| compound | space group | system | functional | remark | result | lab value |
|---|---|---|---|---|---|---|
| LuRbOS(11-20) slab | R3m, #160 | t_film = 5.5 Å | PBE+D3(BJ) | - | electron affinity χ 2.22 eV | - |
| α-GeTe | R3m | S substituting for Te, 1 in 16 | HSE06@PBE | - | computed largest spacing between adjacent energy levels near the Fermi level 0.551 eV; computed electronic gap between occupied and empty levels 0.551 eV | undoped GeTe (R3m): optical gap = 0.8 eV (crystalline, approximate absorption edge, probably Burstein-shifted above the true gap) |
| ordered Sn0.5Si0.5SSe | - | 2D sheet | PET-MAD-S 1.6+D3(BJ) (machine-learned potential) | doubtful: the cell and its end members may not have kept one structure | mixing enthalpy ΔH_mix with respect to SiSSe and SnSSe in the same 2D structure 54.37 meV atom⁻¹ | - |
| ordered InSe0.75S0.25 | Cm, #8 | - | r2SCAN+D3(BJ) | - | volume per atom 28.8 Å^3/atom | - |
| Sn3S2Se4 | Cm, #8 | 2D sheet, layer count 1 | r2SCAN+rVV10 | doubtful | electron affinity χ 5.16 eV | - |
| InLuAsCl | - | neutral Cl-site vacancy in a sheet, supercell size: 36 atoms, reference: pure elements | WC | doubtful: it includes the strain energy of another functional's geometry | formation enthalpy 4.54 eV | - |
| K2NiAs2 | Cmcm | (100) surface, 6.4 Å film | PET-OMat-S+D3(BJ) (machine-learned potential) | - | γ_surf 0.41 J/m^2 | - |
| ordered W0.5Mo0.5S1.5Te0.5 | P3m1, #156 | Se replacing S (site 1 of 3), 1 out of 12 | PET-MAD-S 1.6+D3(BJ) (machine-learned potential) | - | substitutional energy 0.52 eV | - |
| AuKS | Cmcm, #63 | Bi replacing S, 1 out of 8 | GGA-PBE | - | net spin magnetic moment per cell 1 μB; largest on-site spin moment 0.895 μB | - |
| Cd2SbPS6 | Cm, #8 | - | PBE+D3(BJ) | - | volume per atom 22.8 Å^3/atom | - |
| orthorhombic tridymite (SiO2) | C2221, #20 | neutral Si-site vacancy, supercell size: 36 atoms | HSE06@PBE | - | computed largest spacing between adjacent energy levels near the Fermi level 2.672 eV; computed electronic gap between occupied and empty levels 1.997 eV; net spin magnetic moment per cell 2 μB; largest on-site spin moment 0.518 μB | undoped SiO2 (phase not stated): band gap = 9.0 eV (300 K) |
| Ga3In3SbAs5 | Cm, #8 | - | r²SCAN | - | computed E_gap 0.24 eV | - |
| HfZnO3 | C2/m, #12 | - | GGA-PBE | - | mean bond length at the Hf site for 6-fold coordination 2.117 Å | - |
| TiReSi | P-62m | neutral Re-on-Si antisite (6-fold site), 27-atom cell, from the pure elements | r2SCAN+D3(BJ)-ATM | - | formation enthalpy 4.04 eV | - |
| Pb3Se2Te(110) slab | I4/mmm, #139 | t_film = 6.2 Å | PBE0@PBE | - | ionisation energy 4.90 eV | - |
| ferroelectric TaLiO3 | - | neutral O-site vacancy, supercell size: 40 atoms | GGA-PBEsol | - | computed largest spacing between adjacent energy levels near the Fermi level 2.960 eV; computed electronic gap between occupied and empty levels 0.478 eV | undoped TaLiO3 (R3c): band gap = 4.71 eV (UV absorption edge) |